Crystal; Space group; System; Theory; Remark; Result; experimental value
tetragonal PdPt4Ni3; I4/mmm; -; PBEsol+DMFT; -; "largest lasting moment of a d shell in the paramagnet 0.444 μB; largest instantaneous moment of a d shell 1.078 μB; mass enhancement of the quasiparticles 1.607"; -
gamma-CuTi-type TiAg; -; -; PET-MAD-S 1.6 (machine-learned potential); -; energy of formation -0.06 eV/atom; formation enthalpy -3.199 kJ/mol (powder, direct synthesis calorimetry)
Fe2YO; Imma; -1.5% uniaxial strain along [010]; mBEEF; doubtful: the cells may be in different spin or electronic states, so their differences needn't come from the stated change; "density of states within about 0.2 eV of the Fermi level 0.616 states/eV per atom; spin polarisation near the Fermi level 13.50 %; largest spin moment on one atom 2.046 μB"; -
trigonal Hg3Mg5S7Se; P3m1; -1% (0001) biaxial strain; PBEsol; -; mean electron mass 0.14 m_e; -
cubic DyHgPb; F-43m; -; PBEsol; -; net moment 1.48 μB/atom; -
monoclinic Nb2AlGa; P2/c; -; PBEsol; -; energy of formation -0.28 eV/atom; -
tetragonal CrPt5P; P4/mmm; up-up-down spin configuration; LDA; -; net moment 0.14 μB/atom; -
rhombohedral Mg2AlBiO6; R3; +0.8% (0001) biaxial strain; HSE06; doubtful; hole mass (harmonic mean over directions) 1.885 m_e; -
trigonal Ga2B2As3Sb; P3m1; +2% (10-10) biaxial strain; MS2; -; density of states within about 0.2 eV of the Fermi level 0.168 states/eV per atom; -
orthorhombic LaYAl2O6; Imm2; -1.6% [100] uniaxial strain; HSE06@PBE; -; calculated band gap 6.03 eV; -
orthorhombic AgGaO2; Pna21; -; rSCAN; -; mean electron mass 0.23 m_e; -
tetragonal RbCl2; I4/mmm; +3% (110) biaxial strain; PET-MAD-S 1.6 (machine-learned potential); -; "energy relative to the unstrained cell 5.591 meV/atom; mean in-plane stress, positive in tension 0.779 GPa"; -